Simulation summary

According to PBE, a (111)-oriented surface of Mn3Ge (manganese germanide) [#221] (6.2-Å-thick slab) has a work function φ of 4.31 eV.
At the r2SCAN level, a neutral W vacancy in WTaN2 [P-6m2] (36-atom cell) shows a mean density of states in a window of roughly ±0.4 eV centred on E_F of 0.176 states/eV per atom.
According to PBEsol, Si3CSn2 [#44] has a mean density of states in a window of roughly ±0.4 eV centred on E_F of 0.185 states/eV per atom.
At the PBEsol level, a (110)-oriented surface of GaSb (gallium antimonide) [#123] (11.6-Å-thick slab) shows a work function φ of 4.44 eV. As measured, GaSb (F-43m) has a work function of 4.76 eV (single crystal, (110) face, p-type).
At the PBE level, the point defect Mg_Ga in InGaPAs [#115] (biaxially strained by +1.5% in the ordered crystal's own (001) plane, 1 out of 8) (remark: doubtful: it includes the strain energy of another functional's geometry) shows an energy of substitution of 0.29 eV.
At the r2SCAN+rVV10 level, a nanosheet of GeCr2SiTe6 [#146] (1-layer slab) shows a total magnetic moment per atom of 0.60 μB/atom.
According to PBE+D3(BJ), a (001)-oriented surface of BaSi (barium silicide) [#63] (6.1-Å-thick slab) (remark: doubtful: it includes the strain energy of another functional's geometry) has a surface energy σ of 0.76 J m-2.
At the HSE06@PBE level, a nanosheet of Bi2Te3 (bismuth telluride) [#166] (thickness of 3 layers) shows an IP of 5.02 eV. When Bi2Te3 (R-3m) is measured, the ionisation energy is 5.3 eV (photoemission threshold).
At the r2SCAN+D3(BJ) level, a nanosheet of Zr2TiSnN4Cl4 [#42] (thickness of 3 layers) (remark: doubtful) shows an IP of 6.82 eV.
According to MACE-MPA-0 (machine-learned potential), MgFeO2 (magnesium iron oxide) [#166] (remark: without LO-TO splitting) has an ω_max(Γ) of 499 cm⁻¹.
At the LDA level, the point defect F_O in a sheet of Tl2O (thallium oxide) (1 out of 12) (remark: doubtful) shows a M_tot per cell of 0.002 μB and a max. atomic spin moment m_s of 0.000 μB.
According to SevenNet-l3i5 (machine-learned potential), the point defect P_Si (site 4 of 5) in CGeSi14 [#111] (1 out of 28) has an energy of substitution of 0.05 eV.
According to PBEsol, rock-salt CdS has a theoretical density of 6.077 g/cm³, a mean NN distance of 2.703 Å and an avg. distance from Cd to its 6 NNs of 2.703 Å. Experiment gives CdS (hexagonal, P63mc) a density of 4.82 g/cm³ (298 K).
At the r2SCAN level, In6WO12 (indium tungsten oxide) [#148] shows a mean atomic volume of 12.4 Å³/atom. In experiments on it, the volume is 12.19 Å³/atom (diffraction).
At the rev-vdW-DF2 level, the point defect In_Mo (next to 6 Te) in Mo2STe3 [#164] (1 out of 12) shows an a-axis length of 3.454 Å, a cell length c of 27.57 Å, a ⟨d⟩ from the doped site to its 6 NNs of 2.932 Å and a change in average atomic volume of 1.801 %.
According to PBE+D3(BJ), the (010) surface of InGa2AlP4 [Cm] (5.9 Å film) (remark: doubtful: it includes the strain energy of another functional's geometry) has a surface energy σ of 1.02 J m-2.
At the PBEsol level, SnSi2S3O3 [P1] shows a theoretical density of 3.127 g/cm³, a mean NN distance of 1.831 Å, an a-axis length of 5.415 Å, a unit cell dimension b of 5.703 Å, a cell length c of 6.188 Å and a mean nearest-neighbour (NN) separation for oxygen of 1.626 Å.
At the PBEsol level, the point defect Sn_Pb in ScPb2TaO6 (scandium lead tantalum oxide) [#25] (1 out of 8) shows an energy of substitution of 0.10 eV.
At the PBE+D3(BJ) level, HfSeTe [#156] shows an a-axis length of 3.796 Å and a cell length c of 19.13 Å.
At the r2SCAN+rVV10 level, tetragonal MgF2 shows a calculated largest E_g near the Fermi energy of 7.945 eV and a calculated E_gap (HOMO-LUMO) of 7.945 eV. When it is measured, the band gap is 12.2 eV.
At the PBE+D3(BJ) level, MoVS2Se2 [P3m1] shows a mean density of states in a window of roughly ±0.4 eV centred on E_F of 0.273 states/eV per atom, a spin polarisation in the vicinity of the Fermi level of -22.46 % and a max. atomic spin moment m_s of 0.764 μB.
At the PBEsol level, W4Mo2Ir3Ag3 [Pm] shows a mean density of states in a window of roughly ±0.4 eV centred on E_F of 0.645 states/eV per atom.
At the SevenNet-0 (machine-learned potential) level, Si3GeO8 [#156] shows a mean atomic volume of 18.2 Å³/atom.
According to PBEsol+D3, the point defect S_N (next to 2 Al and 2 Ga) in GaAl2N3 (gallium aluminum nitride) [#3] (1 out of 12) (remark: doubtful: it includes the strain energy of another functional's geometry) has an energy of substitution of 3.13 eV.
According to LDA, a (001)-oriented surface of HfTa2Si6 (hafnium tantalum silicide) [#21] (6.6-Å-thick slab) (remark: doubtful: it includes the strain energy of another functional's geometry) has a surface energy σ of 2.65 J m-2.
According to BLYP, Ru3IrO8 [P2/m] (remark: doubtful: it includes the strain energy of another functional's geometry) has an enthalpy of formation of -1.09 eV per atom.
According to PBEsol, the TiSiC2 (11-20) surface [#186] (8.0-Å-thick slab) has an electron affinity χ of 3.50 eV.
According to r2SCAN, CuPt-ordered In2PAs [#160] has a mean atomic volume of 27.1 Å³/atom.
According to PET-OMAD-S (machine-learned potential), NaAgCo2O4 (sodium silver cobalt oxide) [#2] has a mean atomic volume of 9.9 Å³/atom.
According to SevenNet-l3i5 (machine-learned potential), a (101)-oriented surface of CuO (copper oxide) [#131] (7.6-Å-thick slab) has a surface energy σ of 0.59 J m-2.
At the PET-OMat-S+D3(BJ) (machine-learned potential) level, a sheet of Re3Te2Se2Br [P-1] (1 layer) shows an enthalpy of formation of -0.24 eV per atom.
At the LDA level, a thin (11-20)-oriented layer of AlBN2 (around 7 Å thick, {110} surface in the parent cubic setting, substitutional As on the outermost Al sites) shows an IP of 5.66 eV.